Simulation summary

Fe3 V1 Zr2 (space group No. 166), at 16 GPa by r²SCAN+rVV10 (remark: doubtful) => atomic volume 13.7 Å³ per atom
Br1 Mg1 S2 Sb1 (space group No. 12) by PBEsol => isotropic aggregate VS 2.444 km s⁻¹, elastic-constant Debye temperature TD 284.7 K
MoCu (space group P21/m), on the lattice of MoAg by r2SCAN (remark: doubtful) => average band velocity magnitude at EF 4.434 10⁵ m/s
Br2 Cl1 In1 (space group No. 1) by GAM => theoretical bandgap energy 2.85 eV
S5 Se1 Zr3 (space group No. 146), (0001) in-plane biaxial strain of -0.5% by r²SCAN+D3(BJ) => elastic strain energy 0.585 meV atom⁻¹, mean biaxial stress (tension positive) -0.815 GPa
Mo1 Ni1 W2 (space group No. 123) by HSE06 (remark: without LO-TO splitting) => top zone-centre optical mode 263 cm^-1
Mn1 Sn2 (space group No. 58) by PET-OMat-S (machine-learned potential) (remark: not the ground state) => ΔHf 0.16 eV/atom; vs measured: Mn1 Sn2 (tetragonal, I4/mcm): formation enthalpy -27.4 kJ/mol (298 K)
S1 Se1 Zn2 (space group No. 156), (0001) in-plane biaxial strain of +1% by PBEsol => elastic strain energy 1.593 meV atom⁻¹, mean biaxial stress (tension positive) 1.389 GPa
KInO2 (space group P63/mmc), +2% biaxial strain in the (11-20) plane, other dimensions held by r²SCAN+D4 => min. optical phonon freq. at Γ (imag. as negative) 48.80 cm^-1, one-third of the trace of the high-frequency dielectric tensor 3.616, long-wavelength refractive index n∞ averaged over polarisation directions 1.902
Mg3Cu2In (space group P4/mmm), -1.5% biaxial strain in the (001) plane by PET-MAD-S 1.6 (machine-learned potential) (remark: without LO-TO splitting) => top zone-centre optical mode 276 cm^-1
AgTlSSe (space group I212121) by PET-OMat-S (machine-learned potential) => Voigt–Reuss–Hill shear modulus 13.09 GPa, Hill-averaged Young's modulus 35.65 GPa, Voigt-Reuss-Hill Poisson ratio ν_VRH 0.362, polycrystalline longitudinal elastic wave velocity vl 3.118 km s⁻¹, isotropic aggregate VS 1.451 km s⁻¹, elastic-constant Debye temperature TD 159.7 K
O2 Sn1 (space group No. 72), at 6 GPa by r²SCAN+rVV10 => atomic volume 12.6 Å³ per atom; vs measured: O2 Sn1 (P42/mnm) at ambient pressure: volume 11.91 Å³/atom (diffraction)